Simulation summary

ordered Sn0.5Ge0.5 (F-43m) by DFT-PBEsol -> G_VRH 29.74 GPa, E_Hill 75.04 GPa, C11 81.23 GPa, C12 38.11 GPa, C44 36.89 GPa
Ge2Si (Imm2) by PET-OMAD-S (machine-learned potential) -> G_VRH 43.22 GPa, E_Hill 107.8 GPa
cobalt chloride (P-3m1) by rVV10 -> G_VRH 12.66 GPa, E_Hill 33.18 GPa, C11 71.40 GPa, C12 32.12 GPa, C13 13.16 GPa, C33 32.14 GPa
Pb3GeSn2 (Imm2) by SevenNet-0 (machine-learned potential) (remark: doubtful: it relaxed to a cell whose proportions differ from the given one's by over 8%) -> G_VRH 3.10 GPa, E_Hill 9.01 GPa, VRH Poisson's ratio 0.452, longitudinal wave speed cL in a polycrystal 2.272 km/s, transverse sound velocity vt of the polycrystalline aggregate 0.676 km/s, elastic Debye temperature θD 68.24 K
NiLiF3 (Pm-3m) by MACE-MPA-0 (machine-learned potential) -> G_VRH 41.16 GPa, E_Hill 107.8 GPa, C11 170.5 GPa, C12 56.43 GPa, C44 33.01 GPa, VRH Poisson's ratio 0.310
lithium indium diselenide (P3m1) by DFT-PBEsol -> G_VRH 11.49 GPa, E_Hill 30.67 GPa, C11 58.42 GPa, C12 31.09 GPa, C13 16.90 GPa, C33 41.46 GPa
Pt (Fm-3m) by EAM (force field) -> G_VRH 42.99 GPa, E_Hill 121.6 GPa, C11 264.8 GPa, C12 222.5 GPa, C44 68.95 GPa [measured: shear modulus 64.2 GPa, Young's modulus 172 GPa (293 K), C11 347 GPa (fcc), C12 251 GPa (fcc), C44 77 GPa (fcc)]
bismuth arsenate (Cmmm) by MACE-MPA-0 (machine-learned potential) -> G_VRH 62.73 GPa, E_Hill 166.4 GPa, VRH Poisson's ratio 0.326, longitudinal wave speed cL in a polycrystal 5.793 km/s, transverse sound velocity vt of the polycrystalline aggregate 2.942 km/s, elastic Debye temperature θD 414.5 K
zinc-blende CdSe (F-43m) by WC -> G_VRH 15.35 GPa, E_Hill 42.00 GPa, C11 64.67 GPa, C12 47.26 GPa, C44 22.44 GPa [measured: CdSe (F-43m): Young's modulus 53 GPa (film, on GaSb (211)B substrate, nanoindentation); CdSe (P63mc): shear modulus 15.3 GPa]
Mo6AlSn (Pm-3) by PET-MAD-S 1.6 (machine-learned potential) -> G_VRH 117.6 GPa, E_Hill 292.8 GPa, C11 388.2 GPa, C12 93.36 GPa, C44 101.0 GPa, VRH Poisson's ratio 0.245
rhombohedral indium monoselenide by DFT (LDA) -> G_VRH 15.65 GPa, E_Hill 39.89 GPa, C11 72.37 GPa, C12 23.80 GPa, C13 15.06 GPa, C33 33.89 GPa [measured: C33 36 GPa]
Na2LiInP2 (P-4m2) by PET-OMAD-S (machine-learned potential) -> G_VRH 24.57 GPa, E_Hill 60.92 GPa, C11 85.98 GPa, C12 11.01 GPa, C13 20.25 GPa, C33 75.79 GPa